Crystal, Space group, System, Method, Remark, Result, experiment
WMo3N4, P-3m1, "-2.25% uniaxial strain along [0001], other dimensions held", PBE, -, N(E) within ~0.2 eV of EF 0.365 states/eV per atom, -
orthorhombic Pt₂GaSb, #31, -, RPBE, -, N(E) within ~0.2 eV of EF 0.254 states/eV per atom, -
TiTaS₂Te₂, -, "sheet, using the HfTaS₂Te₂ cell parameters", PBEsol+SOC, -, N(E) within ~0.2 eV of EF 0.627 states/eV per atom, -
trigonal GeSi₂C₂Sn, #156, -, LDA, -, N(E) within ~0.2 eV of EF 0.132 states/eV per atom, -
tetragonal Cu₂InSn, #123, using the Ag₂InSn cell parameters, PBE, doubtful, N(E) within ~0.2 eV of EF 0.387 states/eV per atom, -
MnP-type NiSi, Pnma, "-2.4% biaxial strain in the (010) plane, other dimensions held", PBE, -, N(E) within ~0.2 eV of EF 0.233 states/eV per atom, -
tetragonal Cu₂TlTe₂, #139, -, TPSS, -, N(E) within ~0.2 eV of EF 0.338 states/eV per atom, -
CaCu5-type LaCo₅, -, "biaxially strained by +1.6% in the (112̄0) plane, cell otherwise fixed", PBEsol, -, N(E) within ~0.2 eV of EF 1.598 states/eV per atom; spin polarisation of the electronic states near the Fermi level -80.44 %; maximum local spin moment 1.479 μB; mean in-plane stress σ∥ (positive = tensile) 4.838 GPa, "unstrained LaCo5 (P6/mmm): ordered moment = 1.76 μB (for Co, 293 K, time-of-flight neutron powder diffraction)"
rhombohedral Zr₃Mo₂N₅, #166, at 4 GPa, PBE, -, N(E) within ~0.2 eV of EF 0.475 states/eV per atom, -
AgSb3, Pm-3m, on the lattice of AgBi3, r²SCAN, -, N(E) within ~0.2 eV of EF 0.755 states/eV per atom, -
tetragonal Ta₂Al₃, #83, using the Ta₂Ga₃ cell parameters, PBEsol, -, N(E) within ~0.2 eV of EF 0.421 states/eV per atom; Hill-averaged shear modulus GH 89.63 GPa; Hill-averaged Young's modulus 226.9 GPa; elastic constant C11 267.1 GPa; elastic constant C12 101.9 GPa; elastic constant C13 120.2 GPa, -
cubic FePd, #221, at 1.5 GPa, r²SCAN, not the ground state, N(E) within ~0.2 eV of EF 1.048 states/eV per atom; Fermi-surface average of vF 3.348 10⁵ m/s; spin polarisation of the electronic states near the Fermi level -76.64 %; maximum local spin moment 3.293 μB, "FePd (CuAuI type, P4/mmm) at ambient pressure: ordered moment = 2.85 μB (for Fe)"
hexagonal TaNbN₂, #187, -1% uniaxial strain parallel to [0001], optB88-vdW, doubtful, N(E) within ~0.2 eV of EF 0.072 states/eV per atom, -
orthorhombic MgNbSc₂, #25, at 8 GPa, SCAN, "doubtful: the average over energy may be far from the value at the Fermi level itself, and can even change the other way", N(E) within ~0.2 eV of EF 1.046 states/eV per atom, -
orthorhombic Co₂CuAl, #47, using the Ta₂CuAl cell parameters, revTPSS, -, N(E) within ~0.2 eV of EF 0.982 states/eV per atom; spin polarisation of the electronic states near the Fermi level -56.90 %; maximum local spin moment 1.584 μB, -
cubic K₂TaCl₆, #225, +2% uniaxial strain parallel to [110], PBEsol, -, N(E) within ~0.2 eV of EF 0.786 states/eV per atom; total energy per atom referenced to zero strain 0.348 meV per atom; uniaxial tensile stress (negative in compression) 0.400 GPa, -
tetragonal Sr₂SnNbO₆, #123, -, PBEsol, -, N(E) within ~0.2 eV of EF 0.333 states/eV per atom, -
monoclinic Cr₃Se₄, #12, "under uniaxial strain of +1.6% in the [010] direction, other dimensions fixed", LDA, -, N(E) within ~0.2 eV of EF 0.327 states/eV per atom; spin polarisation of the electronic states near the Fermi level 93.49 %; maximum local spin moment 3.755 μB, "unstrained Cr3Se4 (C2/m): ordered moment = 4 μB (for Cr, 4.2 K, Cr I site)"
Ni3Ta, I4/mmm, on the lattice of Ni3Fe, PBEsol, -, N(E) within ~0.2 eV of EF 0.338 states/eV per atom; Fermi-surface average of vF 4.800 10⁵ m/s; maximum local spin moment 0.000 μB, -
fcc Cu, -, -, optB86b-vdW, -, N(E) within ~0.2 eV of EF 0.297 states/eV per atom; Fermi-surface average of vF 11.06 10⁵ m/s; Hill-averaged shear modulus GH 53.59 GPa; Hill-averaged Young's modulus 143.7 GPa; elastic constant C11 187.5 GPa; elastic constant C12 132.2 GPa, "shear modulus = 48.3 GPa (fcc), Young's modulus = 129.8 GPa (isotropic), C11 = 168.3 GPa (fcc), C12 = 121.4 GPa (cubic, single crystal, 298 K)"
orthorhombic LaCoO₃, #74, -3% biaxial strain parallel to (010), PBE, -, N(E) within ~0.2 eV of EF 0.487 states/eV per atom; spin polarisation of the electronic states near the Fermi level -35.12 %; maximum local spin moment 0.405 μB, -
trigonal PdCo₂Si₆, #164, -4.5% biaxial strain parallel to (101̄0), PBEsol, -, N(E) within ~0.2 eV of EF 0.243 states/eV per atom, -
C40 TaSi2, P6422, -, rSCAN, -, N(E) within ~0.2 eV of EF 0.343 states/eV per atom, -
Pb2C, Imma, -, LDA, -, N(E) within ~0.2 eV of EF 0.411 states/eV per atom, -